Computed values

ZrP$_{12}$ in Fm$\bar{3}$m, No. 225 by r2SCAN+rVV10+SOC => theoretical electronic band gap 0.00 eV
Ca$_{4}$Mg$_{2}$As$_{2}$BiSb in Cm, No. 8 by PBE0 => theoretical electronic band gap 2.26 eV
Cu2HgSnS4 in I-42m by GGA-PBEsol => theoretical electronic band gap 0.00 eV; vs lab value: band gap 0.83 eV (powder, UV/Vis/NIR diffuse reflectance)
WPd3 in Pm-3n, on the lattice of WNi3 by HSE06 => theoretical electronic band gap 0.00 eV